an optimally tuned hybrid with spin-orbit coupling run on HfCu2Se3 (No. 9) finished: calculated E_gap = 1.70 eV
an optimally tuned hybrid with spin-orbit coupling run on W2Li3N5 (No. 80) finished: calculated E_gap = 3.27 eV
HSE06 run on Li8As2Se (No. 166) finished: calculated E_gap = 1.96 eV
r2SCAN run on Sc2GdN3 (No. 164) finished: calculated E_gap = 0.00 eV
r2SCAN run on CuPt-ordered AlGaAs2 finished: calculated E_gap = 1.34 eV
HSE06 run on Hf4CuN3 (No. 166) finished: calculated E_gap = 0.00 eV
HSE06 with spin-orbit coupling run on ZrAg2Te3 (No. 12) finished: calculated E_gap = 0.76 eV
r2SCAN run on Zr4N (No. 64) finished: calculated E_gap = 0.00 eV
r2SCAN run on Ti15MoS32 (R-3m) finished: calculated E_gap = 0.06 eV
r2SCAN+rVV10 run on AlMo4V5 (No. 12) finished: calculated E_gap = 0.00 eV
r2SCAN run on SnIrSe (P21) finished: calculated E_gap = 0.84 eV
revTPSS run on Ti2CaN3 (No. 71) finished: calculated E_gap = 0.00 eV
HSEsol run on AlGa14NiO24 (No. 1) finished: calculated E_gap = 2.62 eV
HSE06 run on AlAuZn2S4 (No. 121) finished: calculated E_gap = 2.61 eV
HSE06+D3 run on chalcopyrite AlAgS2 finished: calculated E_gap = 3.29 eV [experiment: band gap = 3.13 eV (single crystal, room-temperature gap)]
DD-RSH-CAM with spin-orbit coupling run on K2SiAs2 (No. 72) finished: calculated E_gap = 2.13 eV
HSE06 run on Bi2GeSe4 (No. 160) (remark: without spin-orbit coupling) finished: calculated E_gap = 0.46 eV
r2SCAN run on NaCu2S2 (P-3m1) finished: calculated E_gap = 0.00 eV
HSE06 run on BaRbPS4 (No. 62) finished: calculated E_gap = 3.54 eV
r2SCAN run on AgTa8Tm7C16 (No. 2), spin-restricted (remark: 4f levels left out) finished: calculated E_gap = 0.00 eV
r2SCAN run on Zn3Ba2Ge5 (No. 115) finished: calculated E_gap = 0.00 eV
HSE06 run on CaLa2GeO6 (R-3) finished: calculated E_gap = 6.29 eV
HSE06 run on Sr4Bi2Te (I-42d) finished: calculated E_gap = 1.52 eV
HSE06 run on SnAgF6 (No. 2) finished: calculated E_gap = 2.88 eV